First-principles data

Compound, Space group, Case, Method, Remark, Result, measured
AlB2Mn2 MAB phase, "Cmmm, no. 65", -, DFT (PBEsol), -, mean atomic volume 8.8 Å3/atom, volume = 9.35 Å³/atom (diffraction)
P2SSe3, "Cm, no. 8", -, RS-DDH, -, theoretical Eg^dir 1.312 eV, -
In4Bi, Cmce, -, TM, doubtful, DOS near EF (about ±0.2 eV) 0.435 states/eV per atom, -
La4ZnAg5, Amm2, -, r2SCAN meta-GGA, -, ΔEf -0.29 eV/atom, -
O6Si2Ti, "C222, no. 21", -, DFT (PBEsol), -, mh* (harmonic average over directions) 2.112 mₑ, -
AsCs2F6Rb, "Fm-3m, no. 225", -, PET-MAD-S 1.6 (machine-learned potential), -, ΔEf -2.70 eV/atom, -
InMnRh2, "P4/mmm, no. 123", (001) in-plane biaxial strain of +1%, LAK, -, DOS near EF (about ±0.2 eV) 0.264 states/eV per atom; average vF 6.592 10⁵ m/s; spin polarisation of the electronic states near the Fermi level 9.93 %; highest spin magnetic moment among all atomic sites 4.006 μB, -
HfO6SrTe, "P312, no. 149", -, HSE06 hybrid DFT, -, theoretical Eg^dir 4.840 eV; mh* (harmonic average over directions) 5.099 mₑ, -